1. orthorhombic AlNiKF6 (Imma, orthorhombic): r2SCAN+U E_form -3.21 eV atom⁻¹
2. (10-1)-oriented monoclinic Pb6Te5 surface (C2/m, monoclinic): r2SCAN+rVV10 ionization potential (IP) 4.06 eV
3. Tb5S7 (C2/m), (101) surface: r2SCAN+rVV10 work function Φ 3.95 eV
4. Sc3PdGa3 (Cmcm): r2SCAN net magnetic moment μ 0.00 μB/atom
5. Sc2MoO6 (P42/mnm): harmonic phonons in HSE06 (as a correction to r2SCAN's) HSE06 hybrid-functional frequency of the top Gamma-point mode excluding the LO shift 857 cm⁻¹, HSE06 most negative phonon frequency (0 if no imaginary modes) -38 cm⁻¹, HSE06 frequency of the softest zone-centre optic mode (negative when imaginary) -29 cm⁻¹, lowest phonon frequency at cell-doubling wavevectors (HSE06, negative if imaginary) -38 cm⁻¹, highest HSE06 phonon frequency 857 cm⁻¹
6. monoclinic Ga4BaO7 (C2/c, monoclinic): Boltzmann equation in r2SCAN ratio of coherence conductivity κc to total lattice thermal conductivity κL at 300 K (BTE with the r2SCAN functional) 8.28 %, ratio of the largest to the smallest principal lattice thermal conductivity at 300 K calculated with r2SCAN 1.68, lowest directional κL at 300 K (r2SCAN) 3.70 W m⁻¹ K⁻¹, r2SCAN average phonon linewidth-to-frequency ratio at 300 K 1.9 %, directionally averaged lattice thermal conductivity κL at 300 K from the r2SCAN phonon BTE 4.65 W m⁻¹ K⁻¹
7. triclinic Nb4AgKP2S20 (P1, triclinic): HSEsol ε∞ 5.18, frequency of the lowest-lying optic mode at the zone centre 27 cm⁻¹, wavenumber of the highest vibrational mode at the Brillouin zone center with TO–LO splitting 641 cm⁻¹
8. Lu2MgS4 (Fd-3m): HSE06 atomic volume 23.6 Å³ per atom; vs measured: volume = 23.44 Å³/atom (diffraction)
9. TiW3P4 (Pm): r2SCAN calculated band gap Eg 0.00 eV
10. monoclinic W2SbAs3O12 (Pm, monoclinic): r2SCAN E_form -1.73 eV atom⁻¹
11. CuIn2PS2 (I-4m2), temperature: 300: HSE06 κL along c at 300 K (HSE06, phonon BTE) 7.24 W m⁻¹ K⁻¹
12. monoclinic Ta2CrO6 (P2_1/c, monoclinic): r2SCAN+U D_calc 8.10 g/cm³, ΔE vs. competing phases 22 meV per atom
13. (103)-oriented tetragonal Sc2SrO2 surface (I4/mmm, tetragonal): PBEsol work function Φ 2.94 eV
14. cubic RuCa6O8 (Fm-3m, cubic): HSE06 HSE06 maximum zone-center phonon frequency without the non-analytical term correction 577 cm⁻¹, HSE06 integrated intensity of the strongest infrared band 4013 km/mol per formula unit, volume-normalised total infrared band strength at the HSE06 level 48.07 km/mol per Å³, relative contribution of the most intense peak to the total infrared intensity at the HSE06 level 40 %, HSE06 frequency of the most intense IR mode 341 cm⁻¹
15. tetragonal In2Ir4EuGe4 (I-42m, tetragonal): r2SCAN net magnetic moment μ 0.00 μB/atom
16. (201)-oriented tetragonal NbTa2B2 surface (P4/mbm, tetragonal): r2SCAN specific surface energy 3.10 J/m²